Task: estimate the PBEsol result for trigonal InBNP in No. 156.
Answer: elastic constant C44 48.90 GPa, Poisson's ratio (Hill average) 0.263, longitudinal speed of sound in a polycrystal 6.788 km/s, transverse speed of sound in a polycrystal 3.848 km/s and elastic Debye temperature 532.2 K

Q: What does SevenNet-0 (machine-learned potential) give for TiIrAl2 in I-4m2?
A: The elastic constant C44 is 21.45 GPa, the Poisson's ratio (Hill average) is 0.458, the longitudinal speed of sound in a polycrystal is 4.834 km/s, the transverse speed of sound in a polycrystal is 1.342 km/s and the elastic Debye temperature is 185.1 K.

Task: estimate the MACE-MPA-0 (machine-learned potential) result for TiTaAl2 in P4/mmm.
Answer: elastic constant C44 109.0 GPa, Poisson's ratio (Hill average) 0.312, longitudinal speed of sound in a polycrystal 5.793 km/s, transverse speed of sound in a polycrystal 3.026 km/s and elastic Debye temperature 396.4 K

Task: estimate the SevenNet-l3i5 (machine-learned potential) result for AgCuAl3 in P3m1.
Answer: elastic constant C44 18.02 GPa, Poisson's ratio (Hill average) 0.409, longitudinal speed of sound in a polycrystal 4.607 km/s, transverse speed of sound in a polycrystal 1.810 km/s and elastic Debye temperature 238.9 K

Q: What does MACE-MPA-0 (machine-learned potential) give for rhombohedral Sc2Ni3S2 in No. 166?
A: The elastic constant C44 is 47.85 GPa, the Poisson's ratio (Hill average) is 0.287, the longitudinal speed of sound in a polycrystal is 5.276 km/s, the transverse speed of sound in a polycrystal is 2.886 km/s and the elastic Debye temperature is 387.5 K.

Q: What does PBE give for B1 scandium monoantimonide?
A: The elastic constant C44 is 23.88 GPa, the Poisson's ratio (Hill average) is 0.270, the longitudinal speed of sound in a polycrystal is 4.590 km/s, the transverse speed of sound in a polycrystal is 2.575 km/s and the elastic Debye temperature is 290.2 K.

Task: estimate the PET-OMAD-S (machine-learned potential) result for trigonal GaInN2 in No. 156.
Answer: elastic constant C44 55.38 GPa, Poisson's ratio (Hill average) 0.307, Vickers hardness (empirical estimate) 10.05 GPa, longitudinal speed of sound in a polycrystal 6.033 km/s, transverse speed of sound in a polycrystal 3.184 km/s and elastic Debye temperature 445.8 K

Q: What does SevenNet-l3i5 (machine-learned potential) give for trigonal AlScYN3 in No. 156?
A: The elastic constant C44 is 102.1 GPa, the Poisson's ratio (Hill average) is 0.281, the longitudinal speed of sound in a polycrystal is 7.907 km/s, the transverse speed of sound in a polycrystal is 4.365 km/s and the elastic Debye temperature is 640.3 K.

Q: What does PET-OMAD-S (machine-learned potential) give for tetragonal NbSiC2 in No. 115?
A: The elastic constant C44 is 59.97 GPa, the Poisson's ratio (Hill average) is 0.352, the longitudinal speed of sound in a polycrystal is 7.593 km/s, the transverse speed of sound in a polycrystal is 3.627 km/s and the elastic Debye temperature is 528.1 K.

Q: What does PET-OMAD-S (machine-learned potential) give for stishovite (silicon(IV) oxide) in No. 136?
A: The elastic constant C44 is 236.2 GPa, the Poisson's ratio (Hill average) is 0.208, the longitudinal speed of sound in a polycrystal is 11.43 km/s, the transverse speed of sound in a polycrystal is 6.935 km/s and the elastic Debye temperature is 1147 K.
Experimentally, it has a C44 of 252 GPa (stishovite (rutile structure), 298 K), a Poisson's ratio of 0.204 (ultrasonic sound velocities), a longitudinal speed of sound of 11.9 km/s (stishovite), a transverse speed of sound of 7.16 km/s (stishovite, 300 K) and a Debye temperature of 1183 K (single crystal, from elastic constants, mean sound speed from measured single-crystal elastic constants).

Q: What does PET-OMAD-S (machine-learned potential) give for hexagonal lutecium in No. 194 (at 1 GPa)?
A: The elastic constant C44 is 22.54 GPa, the Poisson's ratio (Hill average) is 0.269, the longitudinal speed of sound in a polycrystal is 2.839 km/s, the transverse speed of sound in a polycrystal is 1.595 km/s and the elastic Debye temperature is 177.3 K.
Experiment gives Lu (P63/mmc) at ambient pressure a Poisson's ratio of 0.261 (298 K), a longitudinal speed of sound of 2.765 km/s (293 K), a transverse speed of sound of 1.574 km/s (293 K) and a Debye temperature of 183.2 K (calorimetric, value at 0 K). Experiment gives Lu (hcp, P63/mmc) at ambient pressure a C44 of 26.79 GPa (single crystal, 300 K).

Q: What does PBEsol give for NaN3 in R-3m?
A: The elastic constant C44 is -0.98 GPa.

Q: What does PET-OMAD-S (machine-learned potential) give for defect chalcopyrite CdIn2Te4 in I-4?
A: The elastic constant C44 is 19.52 GPa, the Poisson's ratio (Hill average) is 0.267, the longitudinal speed of sound in a polycrystal is 2.702 km/s, the transverse speed of sound in a polycrystal is 1.523 km/s and the elastic Debye temperature is 155.1 K.

Q: What does PET-OMat-S (machine-learned potential) give for rhombohedral AlBNAs in No. 160?
A: The elastic constant C44 is 67.75 GPa, the Poisson's ratio (Hill average) is 0.223, the longitudinal speed of sound in a polycrystal is 8.090 km/s, the transverse speed of sound in a polycrystal is 4.830 km/s and the elastic Debye temperature is 682.5 K.

Task: estimate the PBEsol result for NaCl-type strontium monoselenide.
Answer: elastic constant C44 21.42 GPa, Poisson's ratio (Hill average) 0.235, longitudinal speed of sound in a polycrystal 4.263 km/s, transverse speed of sound in a polycrystal 2.508 km/s and elastic Debye temperature 267.2 K

Q: What does PBEsol give for cubic zirconium(IV) carbide (at 3 GPa)?
A: The elastic constant C44 is 158.1 GPa, the Poisson's ratio (Hill average) is 0.213, the longitudinal speed of sound in a polycrystal is 8.430 km/s, the transverse speed of sound in a polycrystal is 5.090 km/s and the elastic Debye temperature is 720.2 K.
Experiment gives ZrC (Fm-3m) at ambient pressure a Poisson's ratio of 0.196, a longitudinal speed of sound of 8.24 km/s (298 K) and a Debye temperature of 649 K (calorimetric, per gram-atom of alloy, low-temperature heat capacity). Experiment gives ZrC (cubic, Fm-3m) at ambient pressure a C44 of 159.3 GPa (single crystal, 298 K).

Task: estimate the PBEsol result for cubic SnPd2Sc in No. 225 (on the lattice of YPd2Sn).
Answer: elastic constant C44 41.77 GPa, Poisson's ratio (Hill average) 0.375, longitudinal speed of sound in a polycrystal 3.800 km/s, transverse speed of sound in a polycrystal 1.701 km/s and elastic Debye temperature 215.1 K
Measurements on unstrained SnPd2Sc (cubic L21 Heusler, Fm-3m) find a Debye temperature of 277 K (ceramic, calorimetric, relaxation calorimetry).

Task: estimate the RPBE result for CaF2-type Ga2Au (on the lattice of PtGa2).
Answer: elastic constant C44 23.56 GPa, Poisson's ratio (Hill average) 0.425, longitudinal speed of sound in a polycrystal 3.570 km/s, transverse speed of sound in a polycrystal 1.288 km/s and elastic Debye temperature 164.6 K
Experiment gives unstrained Ga2Au (CaF2 type, Fm-3m) a Debye temperature of 192 K (calorimetric, from 1.4-4.2 K heat capacity, low-temperature calorimetry).

Q: What does PET-OMAD-S (machine-learned potential) give for 3R-copper(I) gallium oxide (at 15 GPa)?
A: The elastic constant C44 is 12.09 GPa and the Poisson's ratio (Hill average) is 0.398.

Task: estimate the LDA result for B2 CdSc in No. 221.
Answer: elastic constant C44 66.83 GPa, Poisson's ratio (Hill average) 0.312, longitudinal speed of sound in a polycrystal 4.546 km/s, transverse speed of sound in a polycrystal 2.378 km/s and elastic Debye temperature 290.6 K

Task: estimate the PET-OMAD-S (machine-learned potential) result for tetragonal BInN2 in No. 122.
Answer: elastic constant C44 168.3 GPa, Poisson's ratio (Hill average) 0.270, longitudinal speed of sound in a polycrystal 7.564 km/s, transverse speed of sound in a polycrystal 4.247 km/s and elastic Debye temperature 663.1 K

Q: What does PBEsol give for rock-salt burnt lime in No. 225 (at 8 GPa)?
A: The elastic constant C44 is 77.56 GPa, the Poisson's ratio (Hill average) is 0.246, the longitudinal speed of sound in a polycrystal is 8.632 km/s, the transverse speed of sound in a polycrystal is 5.009 km/s and the elastic Debye temperature is 708.2 K.
Measurements on CaO (Fm-3m) at ambient pressure find a C44 of 83 GPa, a Poisson's ratio of 0.22 (polycrystal, 273 K) and a Debye temperature of 680 K. Measurements on CaO (lime, Fm-3m) at ambient pressure find a transverse speed of sound of 4.812 km/s (polycrystal, 298 K, 98% dense, ultrasonic interferometry). Measurements on CaO (rock salt, Fm-3m) at ambient pressure find a longitudinal speed of sound of 7.933 km/s (273 K, Hill average of single-crystal constants, ultrasonic pulse).

Task: estimate the PET-MAD-S 1.6 (machine-learned potential) result for InScAl2N4 in R-3m.
Answer: elastic constant C44 139.7 GPa, Poisson's ratio (Hill average) 0.226, longitudinal speed of sound in a polycrystal 8.780 km/s, transverse speed of sound in a polycrystal 5.224 km/s and elastic Debye temperature 797.4 K

Task: estimate the PBE result for cubic NiHfGe in No. 216.
Answer: elastic constant C44 84.89 GPa, Poisson's ratio (Hill average) 0.260, longitudinal speed of sound in a polycrystal 4.981 km/s, transverse speed of sound in a polycrystal 2.838 km/s and elastic Debye temperature 366.0 K